DFT results

Crystal & Space group & Case & Theory & Volume [Å³ per atom] & lab value \\
\hline
Ge₇C & No. 25 & - & r²SCAN & 19.8 & - \\
In₄NP₂As & No. 5 & - & PET-OMat-S (machine-learned potential) & 24.0 & - \\
Heusler MnCo₂Si & - & +1% equibiaxial strain in (111) & PET-OMat-S (machine-learned potential) & 11.3 & unstrained MnCo2Si (Fm-3m): volume = 11.09 Å³/atom (diffraction) \\
Ni₂Pd₂Au₃In₂ & No. 1 & Cm-ordered & r²SCAN & 15.9 & - \\
SO₂ & No. 41 & at a pressure of 2 GPa & HSE06+D3 & 16.0 & SO2 (Aea2) at ambient pressure: volume = 18.45 Å³/atom (143 K, diffraction) \\
MoCr₄Al & No. 216 & -0.75% [110] uniaxial strain & HSE & 12.4 & - \\
SiC & No. 156 & +1% equibiaxial strain in (112̄0) & GGA-PBEsol & 10.5 & unstrained SiC (51-layer polytype, R3m): volume = 10.34 Å³/atom (diffraction) \\
Ca₂ScBiO₆ & No. 225 & - & SevenNet-0 (machine-learned potential) & 14.1 & - \\